Simulation summary

formula	space group	system	lab value	method	remark	result
Pd5Hf	F-43m	at 5 gigapascals	-	DFT-PBE	-	lattice parameter along the a axis 7.271 Å; mass density 12.28 g/cc; mean nearest-neighbour distance 2.715 Å; smallest first-neighbour distance of hafnium 3.015 Å; maximum distance from Hf to its first-shell neighbors 3.148 Å; volume strain εV -2.713 %
HoMn6S8	P1	-	-	DFT-PBE	-	lattice parameter along the a axis 6.193 Å; lattice constant b 6.197 Å; c lattice constant 6.221 Å
CdNiY4	F-43m	-	a = 13.56 Å (Guinier powder X-ray diffraction)	DFT-PBE	-	lattice parameter along the a axis 13.54 Å
HfZr2N3	Cmcm	-	-	DFT-PBEsol	-	lattice parameter along the a axis 4.534 Å; lattice constant b 13.60 Å; c lattice constant 4.535 Å; mass density 9.574 g/cc; mean nearest-neighbour distance 2.246 Å
ReW3S2Se6	Pm	(001)-plane biaxial strain: +0.5%	-	PBE+D3(BJ)	-	lattice parameter along the a axis 5.634 Å; lattice constant b 3.234 Å; c lattice constant 12.61 Å; mass density 9.218 g/cc; mean nearest-neighbour distance 2.486 Å; smallest first-neighbour distance of sulfur 2.418 Å
Na6Co2O5	P42/mnm	-	-	PBE+U	-	lattice parameter along the a axis 6.037 Å; c lattice constant 10.85 Å
Ga3AlO6	Cm	at 5 GPa	-	DFT-PBE	-	lattice parameter along the a axis 12.15 Å; lattice constant b 3.013 Å; c lattice constant 5.794 Å; mass density 5.360 g/cc; mean nearest-neighbour distance 1.863 Å; smallest first-neighbour distance of gallium 1.840 Å
As2Te3	-	sheet, -1.5% uniaxial strain along a shortest lattice vector	-	DFT-PBEsol	-	lattice parameter along the a axis 3.914 Å; lattice constant b 10.04 Å; mean nearest-neighbour distance 2.711 Å; distance between the outermost atomic planes 5.997 Å; smallest first-neighbour distance of arsenic 2.636 Å; maximum distance from As to its first-shell neighbors 2.920 Å
Mo5B2Si	I4/mcm	at 20 GPa	Mo5B2Si (T2, tetragonal D8, I4/mcm) at ambient pressure: density 8.8 g/cm³; Mo5B2Si (I4/mcm) at ambient pressure: a = 6.001, c = 11.022 Å (powder X-ray diffraction)	DFT-PBEsol	-	lattice parameter along the a axis 5.884 Å; c lattice constant 10.77 Å; mass density 9.429 g/cc; mean nearest-neighbour distance 2.249 Å; smallest first-neighbour distance of boron 2.028 Å; maximum distance from B to its first-shell neighbors 2.342 Å
Co3EuSi2	Imma	-	-	PBE+U	-	lattice parameter along the a axis 6.794 Å; lattice constant b 9.328 Å; c lattice constant 5.377 Å
TaSbO5	Pm	(001)-plane biaxial strain: -1.5%	-	DFT-PBEsol	-	lattice parameter along the a axis 3.809 Å; lattice constant b 3.777 Å; c lattice constant 6.717 Å; mass density 6.749 g/cc; mean nearest-neighbour distance 1.907 Å; smallest first-neighbour distance of tantalum 1.869 Å
HfMoO5	Pm	-3% uniaxial strain along [100]	-	DFT-PBE	-	lattice parameter along the a axis 3.845 Å; lattice constant b 3.801 Å; c lattice constant 6.660 Å; mass density 6.115 g/cc; mean nearest-neighbour distance 1.891 Å; smallest first-neighbour distance of oxygen 1.768 Å
CdV2B2O7	R-3c	-	-	PBE+U	-	lattice parameter along the a axis 4.999 Å; c lattice constant 49.07 Å
nickel monosilicide	Pmmn	-	a = 3.027 Å (powder XRD, on the paper's own axes); NiSi (orthorhombic, Pnma): density 5.97 g/cm³ (calculated from X-ray lattice constants)	DFT-PBEsol	-	lattice parameter along the a axis 2.956 Å; lattice constant b 3.272 Å; c lattice constant 4.676 Å; mass density 6.372 g/cc; mean nearest-neighbour distance 2.333 Å; smallest first-neighbour distance of silicon 2.333 Å
Y2Tl2S3O	Pm	(001)-plane biaxial strain: -2%	-	DFT-PBEsol	-	lattice parameter along the a axis 6.497 Å; lattice constant b 3.728 Å; c lattice constant 7.926 Å; mass density 6.296 g/cc; mean nearest-neighbour distance 2.577 Å; smallest first-neighbour distance of yttrium 2.163 Å
Ni3Co2Fe5	P2/m	-2% uniaxial deformation along [010]	-	DFT-PBEsol	-	lattice parameter along the a axis 6.094 Å; lattice constant b 2.432 Å; c lattice constant 7.502 Å; mass density 8.917 g/cc; mean nearest-neighbour distance 2.432 Å; smallest first-neighbour distance of cobalt 2.432 Å
AlAgMo3Nb3	Pmm2	-	-	DFT (r2SCAN)	-	lattice parameter along the a axis 5.095 Å; lattice constant b 5.112 Å; c lattice constant 5.072 Å; mass density 8.818 g/cc; mean nearest-neighbour distance 2.559 Å; smallest first-neighbour distance of molybdenum 2.437 Å
zinc-blende mercuric selenide	-	-	a = 6.085 Å (zincblende, 300 K), density 8.26 g/cm³ (cubic)	DFT (r2SCAN)	-	lattice parameter along the a axis 6.193 Å; mass density 7.818 g/cc; mean nearest-neighbour distance 2.682 Å
Pb2TiS6	P-3m1	-	-	PBE+D3(BJ)	-	lattice parameter along the a axis 3.682 Å; c lattice constant 16.83 Å; mass density 5.502 g/cc; mean nearest-neighbour distance 2.600 Å; smallest first-neighbour distance of lead 2.657 Å; maximum distance from Pb to its first-shell neighbors 2.661 Å
VMo2N3	P-3m1	at 1.5 gigapascals	-	DFT-PBEsol	-	lattice parameter along the a axis 2.811 Å; c lattice constant 8.178 Å; mass density 8.450 g/cc; mean nearest-neighbour distance 2.100 Å
NiTiGe2Si2	C2	at 5 gigapascals	-	DFT-PBEsol	-	lattice parameter along the a axis 4.746 Å; lattice constant b 7.935 Å; c lattice constant 4.920 Å; mass density 6.277 g/cc; mean nearest-neighbour distance 2.543 Å; smallest first-neighbour distance of titanium 2.530 Å
Co3Ru3TiTa	P4mm	-	-	DFT (r2SCAN)	-	lattice parameter along the a axis 3.724 Å; c lattice constant 7.451 Å; mass density 11.39 g/cc; mean nearest-neighbour distance 2.574 Å; smallest first-neighbour distance of cobalt 2.545 Å; maximum distance from Co to its first-shell neighbors 2.671 Å
rock-salt hafnium mononitride	Fm-3m	-	a = 4.525 Å, density 13.84 g/cm³ (cubic, theoretical)	DFT-PBE	-	lattice parameter along the a axis 4.535 Å; mass density 13.71 g/cc; mean nearest-neighbour distance 2.267 Å
KLaIrO4	I4mm	+0.75% biaxial strain in the (110) plane	-	DFT-PBEsol	-	lattice parameter along the a axis 3.906 Å; c lattice constant 12.61 Å; mass density 7.499 g/cc; mean nearest-neighbour distance 2.114 Å; smallest first-neighbour distance of iridium 1.974 Å; maximum distance from Ir to its first-shell neighbors 2.064 Å
Zr3Mo2AlN6	P3m1	+3% uniaxial strain along [0001]	-	DFT-PBEsol	-	lattice parameter along the a axis 2.943 Å; c lattice constant 17.38 Å; mass density 7.344 g/cc; mean nearest-neighbour distance 2.192 Å; smallest first-neighbour distance of nitrogen 2.027 Å; maximum distance from N to its first-shell neighbors 2.334 Å
Rb3Ca2Cl7	I4/mmm	-	-	DFT-PBEsol	-	lattice parameter along the a axis 5.311 Å; c lattice constant 26.79 Å; mass density 2.570 g/cc; mean nearest-neighbour distance 2.832 Å
AlInCo4Fe2	R-3m	-	-	DFT-PBE	-	lattice parameter along the a axis 4.116 Å; c lattice constant 20.38 Å; mass density 8.149 g/cc; mean nearest-neighbour distance 2.439 Å
NbTaLi2O6	C2/m	-1.2% uniaxial deformation along [100]	-	DFT-PBEsol	-	lattice parameter along the a axis 4.978 Å; lattice constant b 9.643 Å; c lattice constant 10.08 Å; mass density 5.386 g/cc; mean nearest-neighbour distance 1.974 Å; smallest first-neighbour distance of niobium 1.939 Å
CdMnSeTe	R3m	+2% uniaxial strain along [0001]	-	DFT-PBEsol	not the ground state	lattice parameter along the a axis 4.336 Å; c lattice constant 21.55 Å; mass density 5.308 g/cc; mean nearest-neighbour distance 2.629 Å; smallest first-neighbour distance of selenium 2.581 Å; maximum distance from Se to its first-shell neighbors 2.644 Å
GaAgSeTe	P3m1	-	-	DFT-PBEsol	-	lattice parameter along the a axis 3.841 Å; c lattice constant 6.877 Å; mass density 7.262 g/cc; mean nearest-neighbour distance 2.754 Å; smallest first-neighbour distance of silver 2.808 Å; maximum distance from Ag to its first-shell neighbors 3.207 Å
Y2MnFeO6	P-6m2	-	-	DFT-PBEsol	not the ground state	lattice parameter along the a axis 3.560 Å; c lattice constant 11.16 Å; mass density 5.215 g/cc; mean nearest-neighbour distance 1.971 Å; smallest first-neighbour distance of iron 1.853 Å; maximum distance from Fe to its first-shell neighbors 2.055 Å
Ga3Ru2EuEr2	Cmcm	-	-	PBE+U	-	lattice parameter along the a axis 4.454 Å; lattice constant b 10.28 Å; c lattice constant 14.73 Å